Computed values

LuGa3 [Pm-3m]; MACE-MPA-0 (machine-learned potential); formation energy -0.5 eV/atom [measured: formation enthalpy -209 kJ/mol (high-temperature direct synthesis calorimetry)]
ordered In0.4Ga0.6P0.4As0.6 [Cm]; DFT-PBEsol; formation energy -0.3 eV/atom